Simulation summary

At the WC level, rocksalt hafnium nitride (Fm-3m, #225) shows a density of electronic states g(E) within roughly 0.4 eV on either side of the Fermi level of 0.297 states/eV per atom.

At the DFT-PBE level, In3Ga3P5As (Cm) (1 + 1 superlattice) shows an electron effective mass m* of 0.07 m0.

At the r2SCAN+D3(BJ) level, monoclinic ordered Hf0.5Zr0.5Ta0.5Nb0.5Se4 (P2/m, #10) ((1,1) superlattice) shows a density of electronic states g(E) within roughly 0.4 eV on either side of the Fermi level of 0.411 states/eV per atom.

According to PBE+D3(BJ), a two-dimensional (2D) nanosheet of vanadium disulfide (bilayer, 180° twist, S on top of V) has a density of electronic states g(E) within roughly 0.2 eV on either side of the Fermi level of 0.379 states/eV per atom, a spin polarization ratio near the Fermi energy of -21.06 %, a highest spin moment of any atom of 0.809 Bohr magnetons and a bilayer E_bind per unit area of 0.544 J/m².

According to HSE06@PBE, a sheet of BiSbTe3 (two layers, turned 180°, Te over a deeper Te) has an IP of 4.89 eV.

At the DFT (LDA) level, a sheet of VAsBr (two layers, turned 180°, As over V) shows a magnetization M of 0.16 Bohr magnetons per atom.

At the DFT-PBE level, PbCl2 (P42/mnm) shows a mean atomic volume of 34.6 Å³/atom. When PbCl2 (Pnma) is measured, the volume is 25.91 Å³/atom (diffraction).

According to rev-vdW-DF2, a two-dimensional (2D) nanosheet of molybdenum ditelluride (bilayer, 180° twist, Te on top of Mo) has a lattice constant a of 3.546 Å, an average distance from each atom to its closest neighbor of 2.737 Å, a vertical distance between the top and bottom atoms of 10.70 Å and a centre-to-centre interlayer spacing of 7.064 Å.

According to PBE+D3(BJ), BaSrCuO2Br (R-3m) (2 + 2 superlattice) has an electron effective mass m* of 1.01 m0.

At the PET-OMat-S (machine-learned potential) level, orthorhombic Mo2Ni2Cu2AlIr (Pmmm, #47) ((2,2) superlattice) shows a ΔE_f of 0.03 eV per atom.

At the DFT-PBEsol level, tetragonal CuAgIn5Sn (P4mm, #99) ((2,2) superlattice) shows a ΔE_f of 0.02 eV per atom.

According to DFT-PBEsol, HfTiTa2N4 (Pmm2) (1 + 1 superlattice) (remark: doubtful: it includes the strain energy of another functional's geometry) has a ΔE_f of -1.54 eV per atom.

At the PBE+D4 level, a two-dimensional (2D) nanosheet of bismuth selenide (bilayer, 0° twist, Se atop Se) shows a bilayer E_bind per unit area of 0.211 J/m².

According to DFT (LDA), trigonal AuPd2 (P-3m1, #164) has a density of electronic states g(E) within roughly 0.4 eV on either side of the Fermi level of 1.049 states/eV per atom.

According to EAM (force field), tetragonal CoPtCu2 (P4mm, #99) has a modulus of rigidity (Hill average) of 50.77 GPa, a Young's modulus E in the Hill approximation of 136.8 GPa, a stiffness matrix element C11 of 223.7 GPa, a stiffness matrix element C12 of 91.91 GPa, a stiffness matrix element C13 of 134.1 GPa and a stiffness matrix element C33 of 178.8 GPa.

According to DFT (LDA), Be4IBr6Cl (Pm) (2 + 2 superlattice) (remark: doubtful: it includes the strain energy of another functional's geometry) has a ΔE_f of -1.28 eV per atom.

According to DFT-PBE, monoclinic NaAgAuAs (C2/m, #12) ((2,2) superlattice) has a ΔE_f of -0.20 eV per atom.

According to PET-MAD-S 1.6+D3(BJ) (machine-learned potential), tetragonal ordered Ba0.5Sr0.5F2 (P4/nmm, #129) ((2,2) superlattice) has a modulus of rigidity (Hill average) of 31.43 GPa and a Young's modulus E in the Hill approximation of 81.71 GPa.

According to DFT-r2SCAN, orthorhombic NbMoSSe3 (Pmm2, #25) (remark: doubtful: it includes the strain energy of another functional's geometry) has a ΔE_f of -0.92 eV per atom.

At the PET-OMAD-S (machine-learned potential) level, orthorhombic ScVSi2 (Pmn21, #31) shows a modulus of rigidity (Hill average) of 83.99 GPa, a Young's modulus E in the Hill approximation of 208.5 GPa and a highest Gamma-point phonon wavenumber of the calculated cell of 437.5 cm⁻¹.

According to WC, rhombohedral La2CF (R-3m, #166) has a density of electronic states g(E) within roughly 0.4 eV on either side of the Fermi level of 0.350 states/eV per atom.

According to MACE-MPA-0 (machine-learned potential), orthorhombic La6LuSc (Pmm2, #25) ((1,1) superlattice) has a compression modulus of 32 GPa.

At the DFT-PBE level, In2SbAs (P3m1) (2 + 2 superlattice) shows a volumetric mass density of 5.359 g/cm3, an average distance from each atom to its closest neighbor of 2.746 Å, a lattice constant a of 4.529 Å, a unit-cell parameter c of 14.87 Å, an average distance d_avg from Sb to the 4 nearest atoms of 2.835 Å and an average distance d_avg from As to the 4 nearest atoms of 2.726 Å.

At the DFT (LDA) level, face-centered cubic silver (remark: doubtful) shows a density of electronic states g(E) within roughly 0.4 eV on either side of the Fermi level of 0.256 states/eV per atom.